At the GW (G0W0@PBEsol) level, rock-salt PbSe (uniaxial [001] strain of +4.5%, laterally clamped) shows a theoretical bandgap energy of 0.68 eV. Experimentally, unstrained PbSe (cubic, Fm-3m) has a band gap of 0.27 eV (300 K).
According to GGA-PBEsol, NaCl-type LaSb has a C44 of 18.00 GPa, a Poisson's ratio (Hill) of 0.271, a polycrystalline P-wave velocity of 3.915 km s⁻¹, a polycrystalline transverse sound velocity of 2.195 km s⁻¹ and a θD^el of 225.4 K. Experimentally, it has a Debye temperature of 211 K.
At the PET-OMat-S (machine-learned potential) level, MoWSi [No. 216] shows a C11 of 161.5 GPa, a C12 of 171.6 GPa and a C44 of 27.37 GPa.
At the GGA-PBEsol level, InN [No. 216] shows a HV (empirical estimate) of 7.958 GPa, a polycrystalline P-wave velocity of 5.458 km s⁻¹, a polycrystalline transverse sound velocity of 2.768 km s⁻¹ and a θD^el of 370.1 K. Measurements on InN (P63mc) find a Vickers hardness of 11.2 GPa and a Debye temperature of 660 K (298 K).
At the GGA-PBE level, zinc-blende ZnSe [F-43m] (-2% uniaxial strain along [111]) shows a volume of 24.0 Å³/atom. In the lab, unstrained ZnSe (F-43m) shows a volume of 22.55 Å³/atom (diffraction).
At the GGA-PBEsol level, AlBP2 [R3m] (+0.8% uniaxial strain along [0001]) shows a frequency of the lowest Γ-point optical mode (negative values denote imaginary frequencies) of 132.1 cm^-1.
At the WC level, orthorhombic FeSe2 shows a volume of 16.0 Å³/atom. When it is measured, the volume is 16.58 Å³/atom (diffraction).
According to PET-OMAD-S (machine-learned potential), TaHf2C2N [No. 156] has a bulk modulus K of 261 GPa.